Calculated properties

[r²SCAN+rVV10] digallium trisulfide (R-3m): bulk elastic modulus = 47 GPa [observed: Ga2S3 (Cc): bulk modulus 49 GPa (powder, high-pressure X-ray diffraction data of Lai et al.)]
[r2SCAN] MoPt6Au (P4/mmm): bulk elastic modulus = 255 GPa
[r2SCAN] Ca4GaSb (P4/mmm): bulk elastic modulus = 32 GPa
[r²SCAN+rVV10] BaLaPd2Sb2 (P-3m1): bulk elastic modulus = 71 GPa
[r2SCAN] Ti5Fe4Sb4 (R3m): bulk elastic modulus = 105 GPa
[r2SCAN] Zn2SiSe4 (I-42m): bulk elastic modulus = 43 GPa
[r2SCAN] Cr2Fe3Ge2 (R3m): bulk elastic modulus = 116 GPa
[r²SCAN+U] MgCoMnF6 (P-31c): bulk elastic modulus = 96 GPa